With DFT (r2SCAN), we obtain for layered hexagonal phase of AlN containing magnesium at 16.7% and tantalum at 8.33% of the cation sites, constrained to stay flat (on a wurtzite-phase (0001) template at +2% epitaxial strain, single quasirandom Al36Mg8Ta4N48 supercell) (remark: not checked against measurements) an a-axis length of 3.247 Å and a lattice constant c of 4.346 Å.
With r2SCAN+rVV10, we obtain for yttrium- and gadolinium-doped Pca2_1 Hf0.5Zr0.5O2 with the two dopants on 6.25% and 6.25% of the cation sites respectively and 3.12% of the O sites vacant for charge compensation (zero external stress, random alloy modelled by one Hf14Zr14Y2Gd2O62 SQS) (remark: not checked against measurements) an a-axis length of 5.264 Å, a unit-cell edge b of 5.082 Å and a lattice constant c of 5.131 Å.
With DFT-PBEsol, we obtain for Mg-W co-doped wurtzite AlN with 12.5% Mg and 4.17% W on the cation sites (zero external stress, random alloy modelled by one Al40Mg6W2N48 SQS) (remark: not checked against measurements) an a-axis length of 3.167 Å and a lattice constant c of 5.000 Å.
With DFT (r2SCAN), we obtain for B1-phase ZnO with Mg occupying 33.3% of cation sites (zero external stress, random alloy modelled by one Zn32Mg16O48 SQS) (remark: not checked against measurements) an a-axis length of 4.247 Å.
Calculations on SrZrO3 with the perovskite structure (biaxially strained (001) film, ε = -1%, space group P21/m, pseudo-cubic frame with a ≤ b) with DFT (LDA) (remark: not checked against measurements) yield a unit-cell dimension a of 4.015 Å, a cell parameter along the b axis of 4.015 Å, a lattice parameter c of 4.088 Å, a cell volume divided by the number of formula units of 65.88 Å³, an average bond angle at anions shared by neighboring octahedra of 153.7 deg and a largest deviation of α, β or γ from 90° of 0.5 deg.
With r2SCAN+rVV10, we obtain for Lu-doped layered hexagonal Al0.67Sc0.33N (12.5% of cation sites, layers held flat) (zero external stress, random alloy modelled by one Al26Sc16Lu6N48 SQS) (remark: not checked against measurements) an a-axis length of 3.498 Å and a lattice constant c of 4.390 Å.
With DFT (r2SCAN), we obtain for vacancy-compensated layered hexagonal Al0.75Sc0.25N (buckling fixed at zero, 6.25 cation% Zn, 2.08% of N sites vacant) (zero external stress, random alloy modelled by one Al33Sc12Zn3N47 SQS) (remark: not checked against measurements) an a-axis length of 3.424 Å and a lattice constant c of 4.249 Å.
With r2SCAN+rVV10, we obtain for wurtzite AlN containing 16.7 at.% gadolinium relative to total cations ((0001) film, biaxial strain ε = +2%, one quasi-random cation arrangement in an Al40Gd8N48 cell) (remark: not checked against measurements) an a-axis length of 3.292 Å and a lattice constant c of 5.027 Å.
With r2SCAN+rVV10, we obtain for Li-Si co-doped wurtzite AlN with 4.17% Li and 8.33% Si on the cation sites (zero external stress, random alloy modelled by one Al42Si4Li2N48 SQS) (remark: not checked against measurements) an a-axis length of 3.095 Å and a lattice constant c of 4.954 Å.
With DFT-PBEsol, we obtain for rutile TiO2 with 4 Ge for Ti in 8 formula units (one quasi-random cell, stress-free, space group Cm, the ideal rutile cell's axes a ≤ b) (remark: not checked against measurements) a unit-cell dimension a of 4.515 Å, a cell parameter along the b axis of 4.515 Å, a lattice parameter c of 2.918 Å, a cell volume divided by the number of formula units of 29.74 Å³ and a largest deviation of α, β or γ from 90° of 0.2 deg.
Calculations on a (001) TiO2/ZrO2 SL (anatase) (alternating 2 and 2 cation layers, stress-free, space group P21/m, axes of the ideal anatase cell with a ≤ b) with DFT-PBEsol (remark: not checked against measurements) yield a unit-cell dimension a of 3.845 Å, a cell parameter along the b axis of 3.917 Å, a lattice parameter c of 10.114 Å, a cell volume divided by the number of formula units of 38.03 Å³ and a largest deviation of α, β or γ from 90° of 2.9 deg.
With DFT (r2SCAN), we obtain for cubic CsHgCl3 (Pm-3m) (remark: without dispersion, so weakly bound layers or chains may lie too far apart) a unit cell dimension a of 5.325 Å. Experiment gives it a = 5.45 Å (E2_1 (perovskite type), listed as cubic, diffraction).
Calculations on Mg/Ti co-doped zinc-blende Al0.67Sc0.33N (2.08% Mg and 2.08% Ti, as fractions of cation sites) (zero external stress, random alloy modelled by one Al30Sc16TiMgN48 SQS) with DFT (LDA) (remark: not checked against measurements) yield an a-axis length of 4.506 Å.
With r2SCAN+rVV10, we obtain for Be-Si co-doped wurtzite GaN with 16.7% Be and 16.7% Si on the cation sites (zero external stress, random alloy modelled by one Ga32Be8Si8N48 SQS) (remark: not checked against measurements) an a-axis length of 3.084 Å and a lattice constant c of 5.013 Å.
Calculations on B1-phase Al0.75Sc0.25N with Lu occupying 8.33% of cation sites (zero external stress, random alloy modelled by one Al32Sc12Lu4N48 SQS) with r2SCAN+rVV10 (remark: not checked against measurements) yield an a-axis length of 4.240 Å.
With DFT-PBEsol, we obtain for BaTiO3 in the perovskite structure with 1 vacant Ba site and 1 vacant O site for every 8 formula units (most favorable arrangement found, cell and ions relaxed, space group Cm (No. 8), referred to pseudo-cubic axes a ≤ b ≤ c) (remark: not checked against measurements) a unit-cell dimension a of 3.938 Å, a cell parameter along the b axis of 3.938 Å, a lattice parameter c of 4.070 Å, a cell volume divided by the number of formula units of 63.11 Å³, an average bond angle at anions shared by neighboring octahedra of 170.2 deg and a largest deviation of α, β or γ from 90° of 0.2 deg.
With DFT (r2SCAN), we obtain for tetragonal calcium rhodium phosphide (CaRh2P2) (I4/mmm) a unit cell dimension a of 4.009 Å and a lattice parameter c of 9.687 Å. When CaRh2P2 (I4/mmm) is measured, a = 4.018, c = 9.655 Å (ThCr2Si2-type collapsed tetragonal, single crystal, X-ray diffraction).
With DFT-PBEsol, we obtain for wurtzite GaN containing 16.7 at.% scandium relative to total cations ((0001) film, biaxial strain ε = -2%, one quasi-random cation arrangement in a Ga40Sc8N48 cell) (remark: not checked against measurements) an a-axis length of 3.173 Å and a lattice constant c of 5.280 Å.
Calculations on wurtzite GaN with Sc on 41.7% of the cation sites ((0001) film at -2% biaxial strain, one quasi-random Ga28Sc20N48 cell) with DFT (r2SCAN) (remark: not checked against measurements) yield an a-axis length of 3.271 Å and a lattice constant c of 5.321 Å.
Calculations on Ca-substituted Ruddlesden-Popper Sr2TiO4 (2 Ca on Sr sites per 4 f.u.) (lowest arrangement found, stress-free, space group Cm, the ideal Ruddlesden-Popper cell's axes a ≤ b) with r2SCAN+rVV10 (remark: not checked against measurements; its symmetry isn't settled) yield a unit-cell dimension a of 3.867 Å, a cell parameter along the b axis of 3.869 Å, a lattice parameter c of 12.353 Å, a cell volume divided by the number of formula units of 92.40 Å³ and an average bond angle at anions shared by neighboring octahedra of 175.5 deg.
With DFT (r2SCAN), we obtain for zinc blende ZnO doped with 50% Be on the cation sites (zero external stress, random alloy modelled by one Zn24Be24O48 SQS) (remark: not checked against measurements) an a-axis length of 4.170 Å.
With DFT-PBEsol, we obtain for rock salt AlN with Zr on 6.25% of the cation sites and compensating vacancies on 2.08% of the cation sites (stress-free, one quasi-random Al44Zr3N48 cell) (remark: not checked against measurements) an a-axis length of 4.095 Å.
Calculations on Mg-Ti co-doped wurtzite AlN with 8.33% Mg and 8.33% Ti on the cation sites ((0001) film, biaxial strain ε = +3%, one quasi-random cation arrangement in an Al40Mg4Ti4N48 cell) with DFT (r2SCAN) (remark: not checked against measurements) yield an a-axis length of 3.245 Å and a lattice constant c of 4.865 Å.
Calculations on wurtzite AlN with Mg on 16.7% of the cation sites and V on 8.33% of the cation sites (stress-free, one quasi-random Al36Mg8V4N48 cell) with DFT (r2SCAN) (remark: not checked against measurements) yield an a-axis length of 3.158 Å and a lattice constant c of 5.014 Å.
Calculations on cubic Pd (palladium) (Fm-3m) with DFT (r2SCAN) (remark: a lower, probably false magnetic state was set aside) yield a unit cell dimension a of 3.910 Å. In experiments on Pd (Fm-3m), a = 3.891 Å (fcc, powder, 298 K, X-ray diffraction).
Calculations on ilmenite silver bismuthate with DFT (r2SCAN) yield a hexagonal lattice constant a of 5.682 Å and a c (hexagonal axes) of 15.785 Å.
Calculations on polar orthorhombic (Pca21) ZrO2 with Ti on 6.25% of the cation sites ((001) film at +3% biaxial strain, one quasi-random Zr30Ti2O64 cell) with DFT (LDA) (remark: not checked against measurements) yield an a-axis length of 5.357 Å, a unit-cell edge b of 5.145 Å and a lattice constant c of 4.932 Å.
With DFT (r2SCAN), we obtain for tetragonal CoIn3 intermetallic (P42/mnm) a unit cell dimension a of 6.808 Å and a lattice parameter c of 7.074 Å. Measurements on it find a = 6.834, c = 7.092 Å (diffraction).
With hybrid DFT (HSE06), we obtain for wurtzite GaN containing 50 at.% gadolinium relative to total cations (zero external stress, random alloy modelled by one Ga24Gd24N48 SQS) (remark: not checked against measurements) an a-axis length of 3.598 Å and a lattice constant c of 5.300 Å.
With DFT (r2SCAN), we obtain for wurtzite AlN containing 16.7 at.% lutetium relative to total cations ((0001) film, biaxial strain ε = +2%, one quasi-random cation arrangement in an Al40Lu8N48 cell) (remark: not checked against measurements) an a-axis length of 3.276 Å and a lattice constant c of 4.970 Å.
With DFT (r2SCAN), we obtain for C (Fd-3m) (under a constant hydrostatic pressure of 4 GPa) a unit cell dimension a of 3.548 Å. In experiments on C (diamond, Fd-3m) at ambient pressure, a = 3.56 Å (298 K).
Calculations on wurtzite GaN with Er on 25% of the cation sites (stress-free, one quasi-random Ga36Er12N48 cell) with DFT (r2SCAN) (remark: not checked against measurements) yield an a-axis length of 3.338 Å and a lattice constant c of 5.276 Å.